Benchmark for orthorhombic BaSi2

Lattice thermal conductivity at 300 K
- expt.: 1.6 W/(m K) (thermal conductivity, polycrystal, 295 K)
- expt.: 1.55 W/(m K) (thermal conductivity, 293 K, approximate)
- expt.: 1.38 W/(m K) (thermal conductivity, polycrystal, 295 K)
- calculated, Slack's formula on r2SCAN's elastic constants: 1.89 W/(m K)
- calculated, Boltzmann equation in the hybrid HSE06: 1.32 W/(m K)
- calculated, Boltzmann equation in the hybrid HSE06, by the Boltzmann equation in HSE06: 1.32 W/(m K)
- calculated, Boltzmann equation in r2SCAN: 1.44 W/(m K)
- calculated, r2SCAN meta-GGA: 1.4 W/(m K)

Volume
- expt.: 29.03 Å³/atom (diffraction)
- calculated, B3LYP: 30.95 Å³/atom
- calculated, r2SCAN+SOC: 29.52 Å³/atom
- calculated, DFT (PBEsol): 27.74 Å³/atom
- calculated, PET-OMAD-S+D3(BJ) (machine-learned potential): 26.27 Å³/atom
- calculated, PET-OMat-S+D3(BJ) (machine-learned potential): 28.22 Å³/atom
- calculated, MACE-MPA-0 (machine-learned potential): 29.14 Å³/atom
- calculated, r2SCAN+rVV10: 28.94 Å³/atom
- calculated, r2SCAN meta-GGA: 29.48 Å³/atom
- calculated, DFT (PBE): 29.49 Å³/atom
- calculated, HSE06 hybrid DFT: 29.1 Å³/atom
- calculated, CHGNet 0.3.0 (machine-learned potential): 29.54 Å³/atom
- calculated, LAK: 30.37 Å³/atom
- calculated, SG4: 27.39 Å³/atom
- calculated, PET-OMAD-S (machine-learned potential): 27.79 Å³/atom

Density
- expt.: 3.68 g/cm³ (orthorhombic BaSi2 type)
- expt.: 3.54 g/cm³ (orthorhombic BaSi2 type)
- calculated, r2SCAN meta-GGA: 3.63 g/cm³
- calculated, LAK: 3.53 g/cm³
- calculated, DFT (PBE): 3.631 g/cm³
- calculated, HSE06 hybrid DFT: 3.68 g/cm³
- calculated, r2SCAN+rVV10: 3.7 g/cm³

Formation energy
- expt.: -36.6 kcal/mol, or -0.529 eV/atom (formation enthalpy, 298 K)
- expt.: -140 kJ/mol, or -0.484 eV/atom (formation enthalpy, powder, Knudsen effusion vapour pressures)
- calculated, SevenNet-0 (machine-learned potential): -0.394 eV/atom
- calculated, PET-OMAD-S (machine-learned potential): -0.383 eV/atom
- calculated, r2SCAN meta-GGA: -0.456 eV/atom
- calculated, LAK: -0.366 eV/atom
- calculated, the RPA on formation and cohesion (on r2SCAN's orbitals): -0.41 eV/atom
- calculated, DFT (PBE): -0.357 eV/atom
- calculated, HSE06 hybrid DFT: -0.396 eV/atom
- calculated, r2SCAN+rVV10: -0.468 eV/atom
- calculated, DFT (PBEsol): -0.404 eV/atom

Band gap
- expt.: 1.3 eV (orthorhombic, BaSi2 type, 300 K, indirect; one of two listed values)
- expt.: 1.24 eV (diffuse reflectance)
- calculated, GW (G0W0 from r2SCAN): 1.43 eV
- calculated, DFT-LDA: 0.75 eV
- calculated, LAK: 1.31 eV
- calculated, r2SCAN+D4: 1.04 eV
- calculated, WC: 0.77 eV
- calculated, PBE+D3(BJ): 0.84 eV
- calculated, DFT (PBE): 0.78 eV
- calculated, rev-vdW-DF2: 0.85 eV
- calculated, r2SCAN meta-GGA: 1.03 eV
- calculated, rSCAN: 0.97 eV
- calculated, TASK: 1.45 eV
- calculated, HSE06 hybrid DFT: 1.28 eV
- calculated, r2SCAN+D3(BJ): 1.03 eV
- calculated, G0W0 with spin-orbit coupling: 1.45 eV

Debye temperature
- expt.: 260 K
- calculated, r2SCAN, from the elastic constants: 254 K
- calculated, r2SCAN meta-GGA: 255 K

Longitudinal speed of sound
- expt.: 4.1 km/s (measured sound velocity)
- calculated, r2SCAN, from the elastic constants: 4.11 km/s
- calculated, r2SCAN meta-GGA: 4.11 km/s

Bulk modulus
- expt.: 27.9 GPa
- expt.: 27.94 GPa (powder, high-pressure X-ray diffraction)
- calculated, r2SCAN meta-GGA: 34 GPa
- calculated, r2SCAN+rVV10: 36 GPa